{"formula": "monoclinic CrVF₈", "sg": "C2/m", "xc": "r2SCAN+U+rVV10", "heat of formation [eV/atom]": -2.87}
{"formula": "cubic Ta₃Fe₂Si", "sg": "Fd3̄m", "xc": "DFT (r2SCAN)", "heat of formation [eV/atom]": -0.31}
{"formula": "orthorhombic BaMgP₂", "sg": "Pnma", "xc": "r2SCAN+rVV10", "heat of formation [eV/atom]": -0.96}
{"formula": "InO", "sg": "Fm-3m", "case": "no spin", "xc": "DFT (r2SCAN)", "heat of formation [eV/atom]": -1.25}
{"formula": "triclinic Cu₃ZrO₅", "sg": "P1̄", "xc": "r2SCAN+U", "heat of formation [eV/atom]": -1.75}
{"formula": "triclinic SrMoSiO₆", "sg": "P1", "xc": "DFT (r2SCAN)", "heat of formation [eV/atom]": -2.81}
{"formula": "VRhGa2", "sg": "P4/nmm", "xc": "DFT (r2SCAN)", "heat of formation [eV/atom]": -0.46}
{"formula": "monoclinic YNbF₆", "sg": "C2/m", "xc": "DFT (r2SCAN)", "heat of formation [eV/atom]": -3.72}
{"formula": "monoclinic IrV₂O₅", "sg": "Pm", "xc": "r2SCAN+U", "heat of formation [eV/atom]": -1.97}
{"formula": "hexagonal Ba₂NiRuTe₆", "sg": "P6̄m2", "xc": "DFT (r2SCAN)", "heat of formation [eV/atom]": -0.62}
{"formula": "Mn2Nb8O7", "sg": "I4/mmm", "xc": "DFT (r2SCAN)", "heat of formation [eV/atom]": -1.80}
{"formula": "NiAs-type PtSb", "case": "NM calculation", "experiment": "PtSb (P63/mmc): formation enthalpy -105 kJ/mol (298.15 K, direct synthesis calorimetry)", "xc": "r2SCAN+rVV10", "heat of formation [eV/atom]": -0.42}
{"formula": "cubic ZrAu₂Al₂", "sg": "F4̄3m", "case": "NM calculation", "xc": "DFT (r2SCAN)", "heat of formation [eV/atom]": -0.55}
{"formula": "HfAl4", "sg": "P4/nmm", "case": "no spin", "xc": "DFT (r2SCAN)", "heat of formation [eV/atom]": -0.28}
{"formula": "Sr4BiSbTe", "sg": "I212121", "xc": "r2SCAN+rVV10", "heat of formation [eV/atom]": -1.46}
{"formula": "tetragonal Ru₃V₂O₁₀", "sg": "P4₂/mnm", "xc": "r2SCAN+rVV10", "heat of formation [eV/atom]": -1.79}
{"formula": "hexagonal WCuSi₂", "sg": "P6₃/mmc", "xc": "DFT (r2SCAN)", "heat of formation [eV/atom]": 0.09}
{"formula": "orthorhombic PNO₅", "sg": "Pmna", "xc": "r2SCAN+rVV10", "heat of formation [eV/atom]": -1.11}
{"formula": "In2HfO5", "sg": "P-1", "xc": "DFT (r2SCAN)", "heat of formation [eV/atom]": -2.51}
{"formula": "orthorhombic V₆InSn", "sg": "Amm2", "case": "NM calculation", "xc": "DFT (r2SCAN)", "heat of formation [eV/atom]": -0.04}
{"formula": "monoclinic GeRu₂O₆", "sg": "P2₁/c", "xc": "DFT (r2SCAN)", "heat of formation [eV/atom]": -1.40}
{"formula": "triclinic BiB₂Se₆", "sg": "P1̄", "xc": "r2SCAN+rVV10", "heat of formation [eV/atom]": -0.20}
{"formula": "orthorhombic MnSi₂", "sg": "Cmce", "xc": "DFT (r2SCAN)", "heat of formation [eV/atom]": -0.21}
{"formula": "orthorhombic AgRuO(PO₄)", "sg": "Pmc2₁", "xc": "r2SCAN+rVV10", "heat of formation [eV/atom]": -1.47}